{"formula": "HfPtZn₂ (010)", "sg": "Cmcm, #63", "xc": "RPBE", "remark": "on (010), next to Hf and Zn", "energy of H2's fragments side by side in RPBE [eV]": 0.10}
{"formula": "triclinic NbS₃ (001)", "xc": "r2SCAN+rVV10", "ionization energy [eV]": 5.1}
{"formula": "zircon GdVO₄", "case": "transition: Néel", "xc": "HSE06 fit to orders, Monte Carlo", "Néel temperature by the fit to orders in HSE06 [K]": 2, "lab value": "Néel temperature 2.5 K (for Gd, roughly, of the Gd moments)"}
{"formula": "Hf₂Bi", "sg": "C2/m, #12", "xc": "r2SCAN", "bulk modulus [GPa]": 103}
{"formula": "La4InTe3", "sg": "I4/mmm", "xc": "r2SCAN+rVV10", "volume [Å³ per atom]": 34}
{"formula": "BaPbBr2F2", "sg": "P4mm", "xc": "HSE06", "magnetic moment [μB per atom]": 0.0}
{"formula": "CdAlSbTe", "sg": "Pmn2₁, #31", "xc": "DD-r2SCANH with spin-orbit coupling", "calculated band gap [eV]": 1.8}
{"formula": "Cr8ZrTi7F48", "sg": "I4/mmm", "xc": "r2SCAN+U", "formation energy [eV per atom]": -3.3}
{"formula": "YBi15Nb16O64", "sg": "P1", "xc": "HSE06", "calculated band gap with spin-orbit coupling [eV]": 3.70}
{"formula": "Co2TiGe", "sg": "Fm-3m", "xc": "r2SCAN", "energy of the cheapest swap of two unlike atoms [eV]": 2.73}
{"formula": "InAlSe₃ (101̄1)", "sg": "P6₁, #169", "xc": "r2SCAN+rVV10", "surface energy [J/m²]": 0.5}
{"formula": "Rb₆PdSn₂ (0001)", "sg": "R3̄m, #166", "xc": "r2SCAN", "work function [eV]": 1.7}
{"formula": "Ca₄Zr₃TiO₁₂", "sg": "I4mm, #107", "xc": "r2SCAN+rVV10", "volume [Å³ per atom]": 14}
{"formula": "Y₅Ta₂O₁₂", "sg": "C2/m, #12", "xc": "r2SCAN", "elongation of the equilibrium shape": 1.32, "flatness of the equilibrium shape": 1.08, "share of the equilibrium shape on its main form of face [%]": 42, "mean surface energy of the equilibrium shape [J/m²]": 1.162, "formation energy of a 5 nm particle [eV per atom]": -3.502, "sphericity of the equilibrium shape": 0.91}
{"formula": "NiAsO4", "sg": "I41md", "xc": "r2SCAN", "formation energy [eV per atom]": -1.2}
{"formula": "Nb₃B₂", "sg": "P4/mbm, #127", "case": "interstitial Zn", "xc": "r2SCAN", "change of the cell's net moment with one Zn atom added [μB]": 0.00}
{"formula": "ordered Au₂Se₀.₀₆₂₅S₀.₉₃₇₅ (110)", "sg": "P4̄3m, #215", "xc": "r2SCAN", "surface energy [J/m²]": 0.5}
{"formula": "FeNbTe3", "sg": "P21/m", "case": "start: HSE06", "xc": "spin-polarised G0W0@HSE06", "margin from the conduction edge up to the lowest empty d level by G0W0 from HSE06 [eV]": 0.00}
{"formula": "In4Sb2S9", "sg": "P21/m", "xc": "a calculation of effective masses (r2SCAN on HSE06+D3's structure, without spin-orbit coupling)", "distance from the electrons' edge to the other spin's [eV]": 0.00, "electrons' distance to the next band at their edge [eV]": 0.17, "holes' least distance to the next band, among the states near their edge [eV]": 0.00, "hole mass in the lightest direction [mₑ]": 1.05, "hole mass in the heaviest direction [mₑ]": 35.27, "distance from the holes' edge to the other spin's [eV]": 0.00}
{"formula": "Mg4HgSe5", "sg": "I-4m2", "xc": "HSE06", "calculated least direct gap [eV]": 2.35}
{"formula": "K2Ti4O9", "sg": "C2/m", "case": "(100) surface", "xc": "the study of adsorption in HSE06 (starting from r2SCAN's structures)", "remark": "at this coverage", "adsorption energy of OH by HSE06 [eV]": 2.76}
{"formula": "AgCdAlTe₃ (100)", "sg": "Cm, #8", "xc": "r2SCAN", "remark": "may be polar", "surface energy [J/m²]": 0.3}
{"formula": "AgZnInTe₃", "sg": "Cm, #8", "case": "neutral Ag vacancy, μ_Ag at the Ag-rich limit", "xc": "r2SCAN+rVV10", "formation energy [eV]": 0.3}
{"formula": "Zn8Sn15SiO40", "sg": "Cm", "xc": "r2SCANh", "formation energy [eV per atom]": -1.8}